[DFT-PBEsol] IrPt2NiSi4 (space group Pm), (100) plane strained biaxially by -3%: average volume per atom = 13.6 A^3/atom
[DFT-PBEsol] beta-manganese dioxide (space group P4_2/mnm) (remark: not the ground state; doubtful): electronic density of states near the Fermi level (within about 0.2 eV) = 0.240 states/eV per atom, spin polarisation of the electronic states near the Fermi level = 48.86 %
[DFT-PBE] Hf3Nb3Si2 (space group R32): electronic density of states near the Fermi level (within about 0.2 eV) = 1.204 states/eV per atom
[DFT-PBE] SnGeSi6 (space group Cm), (010) plane strained biaxially by +1.6%: average volume per atom = 23.1 A^3/atom
[DFT-PBEsol] AgTa2Sb3 (space group P-4m2) (remark: without LO-TO splitting): maximum zone-center phonon frequency (no LO-TO splitting) = 208 cm^-1
[DFT-PBE] tetrataenite (NiFe), (110) plane strained biaxially by +3%: electronic density of states near the Fermi level (within about 0.2 eV) = 0.641 states/eV per atom, avg. Fermi velocity vF = 4.521 10⁵ m/s, spin polarisation of the electronic states near the Fermi level = -30.73 %, highest spin magnetic moment among all atomic sites = 2.583 μ_B; vs observed: unstrained Fe0.5Ni0.5 (alloy, Fm-3m): ordered moment = 2.54 μB (single crystal, for Fe, 300 K, disordered, neutron scattering)
[mBJ] Ga4P2AsSb (space group Cm): computed electronic band gap = 0.90 eV
[PBE+rVV10L] strontium titanate (SrTiO3) (space group Amm2): average volume per atom = 12.2 A^3/atom; vs observed: SrTiO3 (Pm-3m): volume = 11.91 Å³/atom (diffraction)